First-principles data

GeSi<sub>3</sub> [C2], antimony atom occupying a germanium lattice site, Sb doping level: 12.5% by DFT (PBE) → unit-cell parameter a 9.547 angstrom, unit-cell edge length b 6.772 angstrom, c 6.768 angstrom, average distance from the dopant site to its 4 nearest neighbors 2.640 angstrom, relative change in mean atomic volume 1.356 %
B1 zinc oxide, (001) surface plane, 6.5 Å thick film by PBEsol+D3 → surface energy per unit area 1.40 J m-2
PtPdGe2 [Pmn21], (100) surface, 5.5 Å film by DFT (PBEsol) → workfunction 4.63 eV
rutile vanadium dioxide, (001) surface plane, 7.0 Å thick film by DFT (PBEsol) → workfunction 4.71 eV; vs observed: VO2 (P21/c): work function 4.81 eV
baddeleyite-type hafnium oxide by DFT (r2SCAN) → theoretical largest energy gap near the Fermi level 4.530 eV, theoretical energy of the lowest unoccupied state relative to the highest occupied state 4.530 eV; vs observed: band gap 5.54 eV (monoclinic, single crystal, optical measurement quoted from earlier work)
Cd₃SSeTe [P1], Sb on the Te site (site 1 of 2), 1 in 4 by MACE-MPA-0+D3(BJ) (machine-learned potential) → substitution energy E<sub>sub</sub> 1.23 eV
antimony telluride [Pnma], two-dimensional (2D) nanosheet, layer count 1 by DFT (LDA) → VBM depth below vacuum 5.06 eV
BiIn<sub>7</sub> [P-6m2], lead atom occupying an indium lattice site (site 3 of 3), Pb doping level: 4.76% by DFT (LDA) (remark: doubtful: the k-mesh, or the interpolation on it, may be too coarse) → DOS within ~0.4 eV of E<sub>F</sub> 0.487 states/eV per atom